With PET-MAD-S 1.6 (machine-learned potential), we obtain for Cu2SnS3 (space group Cmc21) a volume of 20.0 Å³/atom. In the lab, Cu2SnS3 (Cc) shows a volume of 20.11 Å³/atom (diffraction).